Calculations on NiO (space group R-3m) with rSCAN yield a calculated band gap of 2.22 eV. Measurements on it find a band gap of 4.0 eV (powder, O K-edge x-ray emission and absorption).
With DFT (PBEsol), we obtain for B2 MgSc (space group Pm-3m) (started as CsCl type) a calculated band gap of 0.00 eV.
Calculations on CdMnS2 (space group Cm) (on the lattice of CdZnS2) with DFT (PBEsol) yield a calculated band gap of 0.23 eV. When unstrained Mn0.5Cd0.5S (alloy) is measured, the optical gap is 2.24 eV (powder, direct-gap plot, (αhν)^2, diffuse reflectance Tauc plot).
Calculations on Tl2SbBi (space group P4/mmm) with DFT (LDA) yield a calculated band gap of 0.00 eV.
Calculations on NaPb3 (space group Pm-3m) with DFT (PBEsol) yield a calculated band gap of 0.00 eV. Experimentally, NaPb3 (Pm-3m) has a band gap of 0 eV (cubic, a metal, no gap).
Calculations on Cd2ZnS3 (space group C2) (+2% biaxial strain in the (001) plane) with HSE06@PBE yield a calculated band gap of 2.21 eV.
Calculations on Mg2Hg3Zn3S8 (space group P3m1) (-2% biaxial strain in the (0001) plane) with HSE06@PBE yield a calculated band gap of 1.19 eV.
Calculations on AlGaO3 (space group R3c) with PBE0 yield a calculated band gap of 6.80 eV. In the lab, AlGaO3 (alloy, R-3c) shows a band gap of 6.45 eV (film, XPS energy-loss onset).
Calculations on a freestanding sheet of FeBi2Se4 (+3% biaxial strain in its plane) with MS2 yield a calculated band gap of 0.00 eV.
Calculations on Sr2HfSnO6 (space group I4/m) with DFT (r2SCAN) yield a calculated band gap of 4.95 eV.
With PW91, we obtain for W2N (space group P-31m) (+2% biaxial strain in the (0001) plane, other dimensions held) a calculated band gap of 0.00 eV.
Calculations on ordered MgS0.5Se0.5 (space group P4/mmm) with HSE06@PBE yield a calculated band gap of 3.14 eV.
With AM05, we obtain for KLaRu2O6 (space group P4/mmm) (+3.6% shear strain between [110] and [001]) a calculated band gap of 0.00 eV.
Calculations on Te8S (space group C2) with DFT (PBE) yield a calculated band gap of 0.42 eV.
Calculations on rocksalt NaCl with DFT (PBEsol) yield a calculated band gap of 5.06 eV. In experiments on it, the band gap is 8.5 eV (NaCl structure, approximate value).
Calculations on Pd3Bi2AlI2 (space group I-4m2) with vdW-DF-cx yield a calculated band gap of 0.00 eV.